First-principles data

| compound | space group | case | theory | remark | result | measured |
|---|---|---|---|---|---|---|
| hexagonal GaSe | P6<sub>3</sub>/mmc, hexagonal | (10-10)-oriented surface, d<sub>slab</sub> = 16.3 Å | r²SCAN | - | WF 4.94 eV | GaSe (P-6m2): work function 5.2 eV (ultraviolet photoemission in ultrahigh vacuum) |
| LiBiO3 | R-3 | neutral Bi vacancy, 40-atom cell | HSE | - | calculated energy of the lowest unoccupied state relative to the highest occupied state 1.234 eV; total spin moment per cell 5 μ_B; maximum site-projected spin moment 0.721 μ_B | - |
| monoclinic NbAs<sub>2</sub> | C2/m, monoclinic | (100)-oriented surface, d<sub>slab</sub> = 4.1 Å | GGA-PBEsol | doubtful: it includes the strain energy of another functional's geometry | γ<sub>surf</sub> 1.26 J m⁻² | - |
| rhombohedral ordered Al<sub>1.5</sub>Ga<sub>0.5</sub>O<sub>3</sub> | R3, rhombohedral | neutral vacant aluminum site (site 1 of 3), 40-atom simulation cell, with respect to the elemental phases | LDA | doubtful: it includes the strain energy of another functional's geometry | formation energy E<sub>f</sub> 12.58 eV | - |
| rhombohedral InAlPAs | R3m, rhombohedral | (11-20)-oriented surface, d<sub>slab</sub> = 4.1 Å | LDA | doubtful: it includes the strain energy of another functional's geometry | γ<sub>surf</sub> 0.67 J m⁻² | - |
| InPbTe<sub>2</sub> | - | (110) film, ~13 Å slab cut parallel to {100} of the cubic parent structure, with Sn occupying the outermost Pb sites | WC | - | calculated electronic band gap 0.00 eV | - |
| hexagonal InN | - | (11-20)-oriented surface, d<sub>slab</sub> = 7.1 Å | GGA-PBEsol | - | E<sub>vac</sub> − E<sub>CBM</sub> 4.89 eV | InN (P63mc): electron affinity 5.8 eV (approximate) |
| alpha-quartz GeO<sub>2</sub> | - | - | GGA-PBE | - | calculated min. direct gap 3.464 eV | band gap 6.6 eV (hexagonal, quartz type) |
| TlSe-type TlInSe<sub>2</sub> | - | (101)-oriented surface, d<sub>slab</sub> = 10.4 Å | GGA-PBEsol | - | mean nearest-neighbour (NN) spacing 2.692 Å; height difference between the highest and lowest nuclei in the film 8.604 Å; minimum atomic pair distance r<sub>min</sub> 2.441 Å | - |
| carobbiite (KF) | - | neutral vacant fluorine site, 32-atom supercell | HSE06@PBE | - | total spin moment per cell 1 μ_B; maximum site-projected spin moment 0.013 μ_B | - |
| wurtzite AlN | P63mc | (10-10) surface, 8.1 Å film | PBEsol+D3(BJ) | - | E<sub>vac</sub> − E<sub>CBM</sub> 3.14 eV | AlN (P63mc): electron affinity 1.9 eV |
| trigonal K<sub>2</sub>Bi<sub>2</sub>SnS<sub>6</sub> | P-31m, trigonal | - | LDA | - | direction-averaged optical dielectric constant 7.506; direction-averaged n(0) 2.740 | - |
| triclinic ordered In<sub>0.4</sub>Ga<sub>0.6</sub>Sb | P1, triclinic | neutral vacant gallium site (site 2 of 3), 30-atom simulation cell, with respect to the elemental phases | PET-OMat-S (machine-learned potential) | - | formation energy E<sub>f</sub> 1.92 eV | - |
| tetragonal AgCuSn | I4/mmm, tetragonal | - | PET-MAD-S 1.6 (machine-learned potential) | - | compression modulus 78 GPa | - |
| CsRbB2C14 | Cm | neutral B vacancy, 36-atom cell, from the pure elements | revPBE | doubtful: it includes the strain energy of another functional's geometry | formation energy E<sub>f</sub> 6.44 eV | - |
| PtSeTe | P3m1 | (11-20) surface, 3.9 Å film | rev-vdW-DF2 | - | density of states within about 0.2 eV of the Fermi energy 0.477 states/eV per atom | - |
| tetragonal SrCaPBr | P4/mmm, tetragonal | - | GGA-PBEsol | - | lattice parameter a 4.335 Å; c-axis lattice parameter 5.855 Å | - |
| In3Al3P3Sb2As | P31m | (10-10) surface, 18.9 Å film | GGA-PBE | - | γ<sub>surf</sub> 0.19 J m⁻² | - |
| 3R-WS<sub>2</sub> | - | sheet, N = 2 layers | SevenNet-0+D3(BJ) (machine-learned potential) | - | cleavage energy 0.53 J m⁻² | - |
| Nb2AlC MAX phase | P63/mmc | Ga substituting for Al, 1 in 8 | r²SCAN | - | density of states within about 0.4 eV of the Fermi energy 0.343 states/eV per atom | - |
| HfN | I4/mmm | neutral O interstitial, under +0.75% of biaxial strain in the (001) plane, 32-atom cell | GGA-PBE | - | density of states within about 0.4 eV of the Fermi energy 0.309 states/eV per atom | - |
| SbIn2As3 | P-6m2 | neutral In-on-Sb antisite, 24-atom cell | RPBE | - | density of states within about 0.4 eV of the Fermi energy 0.376 states/eV per atom | - |
| ScAlN2 | R-3m | (10-10) surface, 5.3 Å film | PET-MAD-S 1.6 (machine-learned potential) | - | γ<sub>surf</sub> 2.78 J m⁻² | - |
| orthorhombic Mn<sub>2</sub>Fe<sub>3</sub> | Fmmm, orthorhombic | (010)-oriented surface, d<sub>slab</sub> = 7.8 Å | optB88-vdW | - | calculated electronic band gap 0.00 eV | - |